According to LDA, hexagonal LaSH in P-6m2 has a Debye temperature from elastic constants of 410.4 K.
At the r2SCAN+rVV10 level, MnAu5 in P-62m shows a net magnetic moment μ of 0.75 μB/atom.
According to r²SCAN, CaLa2AgAl3Ge2 in Amm2 has a theoretical density of 5.294 g/cm³, a mean nearest-neighbour distance of 2.870 Å, a lattice parameter a of 4.477 Å, a b of 12.38 Å, a cell length c of 7.382 Å and a mean bond length between the Ag site and its 9 nearest neighbours of 2.883 Å.
At the HSE06 level, Hg2Zn3SSe4 in R3m shows a computed band gap of 0.82 eV.
At the PET-OMAD-S (machine-learned potential) level, cubic RhCuAl6 in Fm-3m shows an atomic volume of 14.4 Å³/atom.
According to EAM (force field), tetragonal Co2PdPt5 in I4/mmm (uniaxially strained by +2.4% along [001]) has an atomic volume of 14.0 Å³/atom.
At the PET-MAD-S 1.6+D3(BJ) (machine-learned potential) level, HgZn3S3Te in R3m shows a Hill-averaged shear modulus G_H of 22.23 GPa, a VRH-averaged elastic modulus E of 59.66 GPa, a C11 of 92.06 GPa, a C12 of 42.02 GPa, a C13 of 44.82 GPa and a C33 of 123.2 GPa.
At the LDA level, cubic Mn6InGaC2 in Fm-3m shows a net magnetic moment μ of 1.25 μB/atom.
At the PBEsol level, rhombohedral NaNCO in R3m (at 5 GPa) (remark: without LO-TO splitting) shows a highest-frequency Γ mode without LO–TO splitting of 2323 cm⁻¹.
According to mBEEF, CsPbTlCl6 in P312 has a formation energy per atom of -1.34 eV per atom.
At the PBEsol level, Sn5GeSi3C in Cm (at 0.5 GPa) shows an average DOS within approximately ±0.2 eV of the Fermi level of 0.067 states/eV per atom.
According to HSE06+BSE, monoclinic Li4S3OH4 in Pm has a n_BSE(589 nm) of 1.997.
At the r2SCAN+D3(BJ) level, F in R-3m (at 2 GPa) (remark: without LO-TO splitting) shows a highest-frequency Γ mode without LO–TO splitting of 1034 cm⁻¹.
At the optB86b-vdW level, cubic PdAg7 in Fm-3m shows an average DOS within approximately ±0.2 eV of the Fermi level of 0.243 states/eV per atom.
According to rVV10, Al4TeSe2S in Pm has an atomic volume of 26.7 Å³/atom.
At the r2SCAN+rVV10 level, orthorhombic TaAu5 in Cmmm shows an average DOS within approximately ±0.2 eV of the Fermi level of 0.661 states/eV per atom.
According to r2SCAN+rVV10, antiferrodistortive strontium titanium trioxide ([110]–[001] shear strain: +2.4%) has a computed band gap of 2.30 eV. When unstrained SrTiO3 (perovskite, I4/mcm) is measured, the band gap is 3.22 eV (single crystal, 8 K, photoluminescence).
At the SCAN+rVV10 level, fluorite-type cobalt disilicide shows a formation energy per atom of -0.43 eV per atom. In the lab, CoSi2 (Fm-3m) shows a formation enthalpy of -103 kJ/mol.
According to rSCAN, rhombohedral Al5P3As2 in R3m has an electron effective mass m* of 0.32 mₑ.
At the PBEsol level, tetragonal LiCu2PSe4 in I-42m shows a bulk modulus B of 56 GPa.
According to r²SCAN, tetragonal Co4PtAl5 in P4/mmm ([110]–[001] shear strain: +1.12%) has an average DOS within approximately ±0.2 eV of the Fermi level of 0.290 states/eV per atom, an elastic strain energy of 0.593 meV/atom and a stress in shear of 1.455 GPa.
At the r2SCAN+D3(BJ) level, tetragonal ZrSnO4 in I41/a shows an atomic volume of 11.4 Å³/atom.
At the r2SCAN+rVV10 level, trigonal NbSn2S2Se4 in P3m1 shows an average DOS within approximately ±0.2 eV of the Fermi level of 0.266 states/eV per atom.
At the r²SCAN level, tetragonal Ti4Cr in I4/m (-3% biaxial strain parallel to (001)) shows an average DOS within approximately ±0.2 eV of the Fermi level of 1.378 states/eV per atom, an elastic strain energy of 19.54 meV/atom and an average in-plane stress (tensile positive) of -6.564 GPa.
According to r2SCAN+rVV10, cubic Hf4O in Pm-3m has a formation energy per atom of -1.15 eV per atom.
At the HSE06 level, tetragonal Ta3In in P4/mmm (+2.4% biaxial strain parallel to (100)) shows a computed band gap of 0.00 eV.
According to r²SCAN, Ta2WAl in P4/mmm has a basal-plane resistivity due to electron-phonon scattering at 300 K of 20.54 μΩ·cm, a ρ_c (phonon-limited, 300 K) of 37.01 μΩ·cm, an electron-phonon coupling strength λ of 0.264 and an electron mean free path at 300 K of 8.224 nm.
At the rVV10 level, trigonal WMo2O8 in P-3m1 shows an average DOS within approximately ±0.4 eV of the Fermi level of 0.294 states/eV per atom, a Hill-averaged shear modulus G_H of 13.06 GPa, a VRH-averaged elastic modulus E of 35.59 GPa, a C11 of 116.5 GPa, a C12 of 80.77 GPa and a C13 of 29.21 GPa.
According to PET-OMat-S (machine-learned potential), tetragonal SrPdRhGe2 in I-4m2 (remark: without LO-TO splitting) has a highest-frequency Γ mode without LO–TO splitting of 209 cm⁻¹.
At the r²SCAN level, GaAl2BP4 in R3m (+1.2% biaxial strain in the (0001) plane) shows a softest optical mode frequency at q = 0 (negative if unstable) of 80.88 cm⁻¹.
According to optB88-vdW, Li2CdGeS2Se2 in C2 (remark: doubtful) has a directional harmonic mean hole mass ⟨1/m_h*⟩⁻¹ of 0.583 mₑ.
According to rSCAN, rhombohedral CaAu4Sb2 in R-3m (remark: doubtful: it includes the strain energy of another functional's geometry) has a formation energy per atom of -0.31 eV per atom.